| Compound | Symmetry | System | Functional | Remark | Result | lab value |
|---|---|---|---|---|---|---|
| Zr4GaGe7 | I-4m2 | - | r²SCAN | - | formation energy per atom -0.6 eV atom⁻¹ | - |
| Li2CaSiO4 | I-42m | - | an optimally tuned hybrid (PBE-based) | - | excess of the minimum direct energy gap over Eg as predicted by the optimally tuned hybrid 0.49 eV; tuned short-range Hartree–Fock exchange fraction 34.4 %; WF spread Ω for the orbital used to tune the hybrid 1.01 Å² | - |
| Zn3BeS4 | R3m | - | r2SCANh, of the electrons alone, at long wavelengths | - | birefringence 0.007; index of refraction 2.259 | - |
| Sr2ZnOsO6 | I4/m | - | r²SCAN | - | net magnetic moment μ 0.2 Bohr magnetons per atom | - |
| MgAl2GeN4 | Pmn21 | temperature: 300, mass of: Ge, mass: 28.1 | Boltzmann equation in r2SCAN, with Ge's mass set to 28.1 | - | average lattice thermal conductivity at 300 K (BTE, r2SCAN) with the atomic mass of one element changed 118.96 W/m-K; r2SCAN Boltzmann-transport lattice thermal conductivity κl along the best-conducting direction at 300 K after mass substitution on one element 124.00 W/m-K; r2SCAN BTE phonon thermal conductivity κph in the direction of poorest heat conduction at 300 K, with one element assigned a different mass 114.87 W/m-K; κ_lat anisotropy ratio (max/min) at 300 K from the r2SCAN phonon BTE with mass substitution on a single element 1.08; r2SCAN BTE isotope-pure κph at T = 300 K, averaged over directions, with one element assigned a different mass 126.17 W/m-K; mean phonon Γ/ω at 300 K (r2SCAN BTE, atomic mass of one species altered) 0.27 % | - |
| Zn2Sn2SbP3 | C2 | - | HSE | - | calculated Eg (direct) 1.06 eV | - |
| antiperovskite Er3TlC | - | - | r²SCAN | without scattering by electrons; metallic, and in good metals electrons carry most of the heat; the lattice part leaves out scattering by electrons, so may be too high | lattice thermal conductivity κa at 300 K from r2SCAN BTE calculations 5.26 W/m-K; lattice thermal conductivity along the b axis at 300 K (BTE, r2SCAN) 5.26 W/m-K; lattice contribution to the c-axis thermal conductivity at 300 K from Boltzmann transport theory at the r2SCAN level 5.26 W/m-K; Tr(κL)/3 of the isotopically pure material at 300 K (BTE, r2SCAN functional) 5.30 W/m-K; r2SCAN-BTE phonon thermal conductivity at 300 K, maximised over all directions 5.26 W/m-K | - |
| RbLuCdTe3 | Cmcm | - | r2SCAN+rVV10 | - | atomic volume 34 Å^3/atom | - |
| Sc4PtTe | Pnma | - | r²SCAN | - | atomic volume 22 Å^3/atom | - |
| Ba7Mo4O19 | C2/m | - | a calculation of effective masses (r2SCAN on HSE06's structure, without spin-orbit coupling) | - | splitting between the top two valence bands at the VBM 0.12 eV | - |
| Li3GaSiO5 | Pna21 | - | HSE06, of the electrons alone, at long wavelengths | - | birefringence 0.026; index of refraction 1.639 | - |
| Zr8N5 | P-4m2 | - | r²SCAN | - | mean interband contribution to Im ε between 800 and 2500 nm 39.2; average C_abs/V of a small sphere in water (λ = 700–1350 nm) 4.9 μm² per μm³; average C_abs/V of a small sphere in water (λ = 400–700 nm) 20.4 μm² per μm³ | - |
| Y3MoO6 | Ia-3 | - | HSE | - | atomic volume 14 Å^3/atom | - |
| 2H-SnS2 | P-3m1 | - | HSE06+D3 | - | static dielectric constant 13 | static permittivity 17.8 (in the basal plane) |
| Li2Cu5Si4O14 | P-1 | - | Boltzmann equation in r2SCAN+U | without scattering by spins | κ_lat anisotropy (most conductive over least conductive direction) at T = 300 K calculated with r2SCAN+U 2.75; lattice thermal conductivity along the least conductive direction at 300 K (r2SCAN+U) 2.18 W/m-K; κl,avg (300 K, phonon BTE, r2SCAN+U) 4.36 W/m-K | - |
| PdSn2 | I41/acd | - | r2SCAN+rVV10 | - | plasma frequency ωp along a 5.47 eV; plasma frequency ωp along b 5.47 eV; plasma frequency for light polarized along c 3.76 eV; maximum plasma frequency over all directions 5.47 eV | - |
| Hg2Cd2TeSe3 | C2 | - | r2SCAN+rVV10 | - | modulus of rigidity (G) 13 GPa; elastic modulus 37 GPa | - |
| In2Te2Se | Cc | - | G₀W₀@r2SCAN | - | calculated difference between the direct and fundamental G0W0 band gaps without excitonic effects 0.00 eV | - |
| As16S17 | P1 | (001) face | r2SCAN+rVV10 | - | surface energy γ 0.1 J/m^2 | - |
| BaCa2MgSi2O8 | P-3 | (01-11) face | r²SCAN | - | surface energy γ 1.1 J/m^2 | - |
| Ba4Sn2Bi5 | I4/mmm | - | r2SCAN+rVV10 | - | atomic volume 41 Å^3/atom | - |
| Ba5Bi2O2 | P4/mmm | - | HSE | - | calculated Eg (direct) 0.72 eV | - |
| BiSb3S6 | P21/m | - | r2SCAN+rVV10 | - | atomic volume 25 Å^3/atom | - |
| Nb3B4 | Immm | - | r²SCAN | - | clean-limit London penetration depth 39 nm; ξ_clean (r²SCAN, incl. spin-orbit coupling correction, if any) 3485 nm; λ⟨ω²⟩ (r2SCAN, with any SOC correction) 756 meV²; logarithmic average phonon frequency ω_log in r2SCAN, including any spin-orbit correction 35.9 meV | - |